Simulation summary

wurtzite-derived magnesium germanium nitride, +3% biaxial strain in the (001) plane; PET-OMat-S (machine-learned potential); volume 13 Å³ per atom
BaSrHfTiO6 (Cm); PET-MAD-S 1.6 (machine-learned potential); volume 13 Å³ per atom
TlInSSe (P4/mmm), +1.2% biaxial strain in the (100) plane; PET-MAD-S 1.6 (machine-learned potential); volume 25 Å³ per atom
TaNb2B2 (P4/mbm), +4.5% biaxial strain in the (001) plane; PET-OMAD-S (machine-learned potential); volume 13 Å³ per atom
Fe (Fm-3m); DFT-PBEsol (remark: doubtful); volume 10 Å³ per atom [observed: volume = 11.58 Å³/atom (diffraction)]
Ga2NSb (P3m1), at 5 GPa; PET-MAD-S 1.6 (machine-learned potential); volume 18 Å³ per atom
ilmenite-type MnNiO3, +0.8% biaxial strain in the (0001) plane; DFT-PBEsol; volume 9 Å³ per atom
Ni3Ga2Sb2 (C2/m); DFT-PBE; volume 17 Å³ per atom
PbTiO2S (Pmm2), at 6 GPa; DFT-PBEsol; volume 15 Å³ per atom
PtCuAl3 (P3m1), -1% biaxial strain in the (0001) plane; PET-OMAD-S (machine-learned potential); volume 15 Å³ per atom
Nb2AlC MAX phase (P63/mmc), +1.5% biaxial strain in the (0001) plane; DFT-PBE; volume 15 Å³ per atom
Sr2FeTeO6 (Fm-3m); DFT-PBEsol; volume 13 Å³ per atom